Computed values

[PBEsol] 27R-SiC, +0.8% biaxial strain parallel to (0001): V/N = 10.5 A^3/atom; vs measured: unstrained SiC (27-layer polytype, R3m): volume = 10.34 Å³/atom (diffraction)
[SevenNet-0 (machine-learned potential)] CsScGeBr6 (space group P312): V/N = 40.9 A^3/atom
[r2SCAN] CaEu3Sn8 (space group P-3m1): density of states within about 0.4 eV of the Fermi energy = 0.531 states/eV per atom, spin polarization ratio near the Fermi energy = 82.45 %, maximum zone-centre vibrational frequency of the computational cell = 164.8 cm-1, largest single-site spin moment (m_max) = 6.967 μB, ΔE_mix vs. P-3m1 CaSn2 and P-3m1 EuSn2 = 0.414 meV per atom
[LDA] K2Na2OSe (space group P4mm): V/N = 20.7 A^3/atom
[PBEsol] Ta4Pd5Pt (space group Cmmm): calculated band-gap energy = 0.00 eV
[r2SCAN+D3(BJ)] Li2TeIBr5 (space group Cm), under uniaxial strain of +2% in the [100] direction: V/N = 29.3 A^3/atom
[r2SCAN] SnGe6Si (space group P3m1), at 0.5 GPa: V/N = 23.7 A^3/atom
[PBEsol] Sr2IrPtCN (space group F222): bulk modulus B0 = 107 GPa
[HSE06] Al7P2As3Sb2 (space group R3m): V/N = 23.9 A^3/atom
[PBEsol] Ba2LiAuO4 (space group P4/mmm): ΔEf = -1.89 eV/atom
[r2SCAN] CuO (space group F-43m), +2.4% uniaxial strain along [110]: V/N = 11.1 A^3/atom; vs measured: unstrained CuO (C2/c): volume = 9.85 Å³/atom (diffraction)
[PET-MAD-S 1.6 (machine-learned potential)] PbSnZn2Te4 (space group C2/m): ΔEf = -0.31 eV/atom